PET-OMat-S (machine-learned potential) run on CdHgSTe (No. 160) finished: V/N = 31.5 Å3/atom
PET-OMAD-S (machine-learned potential) run on Li3AlH6 (R-3), +3% uniaxial strain along [0001] finished: V/N = 8.7 Å3/atom; vs expt.: unstrained Li3AlH6 (R-3): volume 8.94 Å³/atom (diffraction)
PET-MAD-S 1.6 (machine-learned potential) run on ZnCdTe₂ (No. 160) finished: V/N = 31.8 Å3/atom
DFT-PBE run on NiFe₂NO (No. 107), ε_biax = -2.4% in the (100) plane finished: V/N = 10.0 Å3/atom
DFT-r2SCAN run on YBCO (YBa2Cu3O7), +3% uniaxial strain along [100] finished: V/N = 13.4 Å3/atom; vs expt.: unstrained YBa2Cu3O7 (Pmmm): volume 13.24 Å³/atom (diffraction)
DFT-PBEsol run on Cu₃Ni (No. 12), ε_biax = +2.25% in the (001) plane finished: V/N = 11.2 Å3/atom
DFT-PBEsol run on InCu₂ScO₄ (No. 149) finished: V/N = 13.2 Å3/atom
DFT (LDA) run on GeSiCSn (No. 31), uniaxial strain ∥ [001]: +2% finished: V/N = 17.7 Å3/atom